DFT results

RPBE gives the Co-Ag compound CoAg3 in P-6m2 (-2% biaxial strain in the (0001) plane) a net spin moment of 0.44 μB per atom.
PET-MAD-S 1.6 (machine-learned potential) predicts that Hf3Zr4C2N5 in I4mm has a min. optical phonon freq. at Γ (imag. as negative) of 61.74 cm-1.
In the lab, ZnGeN2 (Pna21) shows a volume of 11.40 Å³/atom (diffraction). GGA-PBE gives ZnGeN2 in R3m a volume per atom of 12.0 Å3/atom.
rVV10 gives Ge2VBiS5 in P3m1 a volume per atom of 21.8 Å3/atom.
As measured, GaAlO3 (alloy, R-3c) has a band gap of 6.45 eV (film, XPS energy-loss onset). GGA-PBEsol gives beta-GaAlO3 (-1% biaxial strain in the (001) plane) a computed VBM–CBM gap of 3.41 eV.
rev-vdW-DF2 predicts that Pt3TeSSe4 in Cm (at 3 GPa) has a volume per atom of 20.1 Å3/atom.
GGA-PBEsol gives Mg14VGa in Amm2 a volume per atom of 21.2 Å3/atom.
PET-OMat-S (machine-learned potential) predicts that Mg2ZrHfS6 in R3 has a polycrystalline shear modulus in the Voigt-Reuss-Hill approximation of 29.97 GPa, a polycrystalline Young's modulus (Hill) of 79.01 GPa, an elastic constant C11 of 116.8 GPa, an elastic constant C12 of 59.09 GPa, an elastic constant C13 of 47.69 GPa and an elastic constant C33 of 111.0 GPa.
HSE06 hybrid DFT gives Na2LiScCl6 in Fm-3m a computed minimum direct energy gap of 5.282 eV.
PET-MAD-S 1.6 (machine-learned potential) gives yttrium scandium aluminum nitride (Y2ScAlN4) in R3m a polycrystalline shear modulus in the Voigt-Reuss-Hill approximation of 105.5 GPa, a polycrystalline Young's modulus (Hill) of 263.4 GPa, an elastic constant C11 of 312.0 GPa, an elastic constant C12 of 124.5 GPa, an elastic constant C13 of 78.63 GPa and an elastic constant C33 of 386.7 GPa.
Measurements on CsCdF3 (Pm-3m) find a bulk modulus of 63.31 GPa (cubic perovskite, 298 K, adiabatic, from single-crystal elastic constants, ultrasonic pulse). r2SCAN meta-GGA gives cubic perovskite cesium cadmium fluoride a bulk elastic modulus of 66 GPa.
GGA-PBE predicts that MnHgPI in P3m1 has a volume per atom of 26.6 Å3/atom.